Calculated properties

B19 VPt (Pmma) by DFT-HSE06 => cell volume per atom 14 Å³ per atom; vs experiment: VPt (P4/mmm): volume = 14.08 Å³/atom (diffraction)
HfPtPd2 (P4/mmm) by SevenNet-0 (machine-learned potential) => cell volume per atom 16 Å³ per atom
scheelite-type MoSrO$_{4}$ by PET-MAD-S 1.6 (machine-learned potential) => cell volume per atom 15 Å³ per atom; vs experiment: volume = 14.59 Å³/atom (diffraction)
tetragonal In$_{2}$TaTi$_{3}$ (P4/mmm), P = 5 GPa by LAK => cell volume per atom 19 Å³ per atom
Ca3SnSe4 (P4/mmm), at 2 GPa by DFT-PBEsol => cell volume per atom 25 Å³ per atom
cubic AlMg$_{3}$ (Fm-3m) by AM05 => cell volume per atom 21 Å³ per atom
monoclinic Sn$_{4}$F$_{4}$I$_{3}$Br (Cm) by rVV10 => cell volume per atom 26 Å³ per atom
hexagonal AlHf$_{4}$B$_{2}$Te (P-6m2) by DFT-r2SCAN => cell volume per atom 18 Å³ per atom
cubic ScBr$_{3}$ (Pm-3m) by PET-MAD-S 1.6 (machine-learned potential) => cell volume per atom 37 Å³ per atom
tetragonal Al$_{4}$NSb$_{3}$ (I-42m) by r2SCAN-L => cell volume per atom 23 Å³ per atom
K2Ag2SeTe (P-6m2) by DFT-PBEsol => cell volume per atom 29 Å³ per atom
cubic InZnIrZr (F-43m), [110] axis strained uniaxially by -1% by DFT-HSE06 => cell volume per atom 17 Å³ per atom
trigonal SnGe$_{4}$Si$_{7}$ (P3m1) by HISS => cell volume per atom 22 Å³ per atom
wurtzite InP (P63mc), -2.4% uniaxial strain along [11-20] by Vashishta (force field) => cell volume per atom 26 Å³ per atom; vs experiment: unstrained InP (F-43m): volume = 25.03 Å³/atom (diffraction)
monoclinic InAuTe$_{4}$ (C2/m), -1.5% (001) biaxial strain by DFT-HSE06 => cell volume per atom 31 Å³ per atom
tetragonal ZnCeLaCa (I4/mmm) by DFT-PBEsol => cell volume per atom 30 Å³ per atom